Computed values

At the r2SCAN level, orthorhombic Sr4ZrTi3O12 [#47] (at 2 GPa) shows a volume per atom of 12.4 Å^3/atom. According to PBEsol, 1T-TiSe2 [#164] has an average DOS within approximately ±0.2 eV of the Fermi level of 0.313 states/eV per atom and an average v_F of 3.948 10⁵ m/s. According to PET-OMat-S+D3(BJ) (machine-learned potential), NaGaSi2O6 [C2/c] (+2.25% uniaxial strain along [010]) has a strain energy per atom of 2.629 meV atom⁻¹ and a uniaxial stress (+ tensile, − compressive) of 3.510 GPa. According to PBE, trigonal Pb3SSe2 [#164] has a theoretical E_g of 0.26 eV. According to PBE, AuCuSn2 [Pnnm] (+3% biaxial strain in the (100) plane) has a distance from gold to the furthest atom in its first coordination sphere of 2.924 Å and an ε_zz (z normal to the (100) plane) of -1.662 %. According to PBE+D3(BJ), trigonal Se [P3221] (+1% biaxial strain in the (0001) plane, other dimensions held) (remark: doubtful) has an ε(0) of 24.0. When unstrained Se (hexagonal (grey, metallic), P3121) is measured, the static permittivity is 8.5 (at 3.3 cm wavelength). At the PET-OMat-S (machine-learned potential) level, hexagonal Ta2NbN3 [#174] (-1.2% biaxial strain in the (0001) plane) shows a strain energy per atom of 6.705 meV atom⁻¹ and an avg. in-plane stress (+ = tension) of -7.870 GPa. At the PBE level, Cs4PCl [P-6m2] (remark: doubtful: the gap is so narrow that the bands may be crossed or inverted) shows a theoretical direct gap E_g,dir of 0.316 eV. At the PBEsol level, rhombohedral Pt3NiAl4 [#146] (+2% uniaxial strain along [1-100], other dimensions held) (remark: doubtful) shows an average DOS within approximately ±0.2 eV of the Fermi level of 0.200 states/eV per atom. At the PET-OMat-S (machine-learned potential) level, damiaoite (PtIn2) shows a volume per atom of 22.5 Å^3/atom. In experiments on it, the volume is 21.37 Å³/atom (diffraction). According to LDA, orthorhombic WSnSe4 [#31] has an enthalpy of formation of -0.28 eV atom⁻¹. At the PBEsol level, trigonal YAl3In2N6 [#156] shows a CBM effective mass of 0.43 mₑ. According to TPSS, tetragonal SnGePb6 [#111] (+1.5% biaxial strain in the (001) plane) has a theoretical E_g of 0.00 eV. According to LDA, Si2GeSn [Cm] (-1% uniaxial strain along [100]) has an average DOS within approximately ±0.4 eV of the Fermi level of 0.112 states/eV per atom. According to PBE, a sheet of PtS2 (on the lattice of PtSe2) (remark: without LO-TO splitting) has a highest-frequency Γ mode without LO–TO splitting of 308 cm⁻¹. According to GFN1-xTB (tight binding), MoTi3V2N6 [Pmm2] (remark: doubtful: it relaxed to a cell whose proportions differ from the given one's by over 8%; without LO-TO splitting) has a highest-frequency Γ mode without LO–TO splitting of 524 cm⁻¹. According to PBE+U, Sr2InVO5 [Ima2] has a total magnetic moment per atom of 0.22 μ_B/atom. At the GFN1-xTB (tight binding) level, monoclinic AlB5N6 [#8] (+0.8% biaxial strain in the (001) plane) shows a strain energy per atom of 1.952 meV atom⁻¹ and an avg. in-plane stress (+ = tension) of 5.770 GPa. At the PET-OMat-S (machine-learned potential) level, a freestanding sheet of CdF2 (+2% biaxial strain in its plane) shows a strain energy per atom of 5.080 meV atom⁻¹ and an average in-plane stress (tensile positive) of 1.090 N/m. At the mBJ level, Na2TaNbO6 [Amm2] (remark: doubtful) shows a directional harmonic mean hole mass ⟨1/m_h*⟩⁻¹ of 6.830 mₑ. According to PBEsol, BaPO3 [P21/c] (-1.5% uniaxial strain along [100]) has a directional harmonic mean hole mass ⟨1/m_h*⟩⁻¹ of 3.071 mₑ, a strain energy per atom of 0.508 meV atom⁻¹ and a uniaxial stress (+ tensile, − compressive) of -0.561 GPa. According to MACE-MPA-0 (machine-learned potential), lonsdaleite-type Sn has a compression modulus of 39 GPa. Experiment gives Sn (I41/amd) a bulk modulus of 52 GPa (commercial purity). At the PBEsol+U level, PdCoOSe [R3m] shows a theoretical E_g of 0.00 eV. According to PBEsol, tetragonal Ba2HfPbO6 [#87] has a C33 of 266.8 GPa, a C44 of 20.77 GPa, a Hill-averaged Poisson ratio of 0.352, a polycrystalline longitudinal sound velocity of 4.930 km/s, a shear sound speed (polycrystalline) of 2.353 km/s and a θ_D^el of 320.7 K.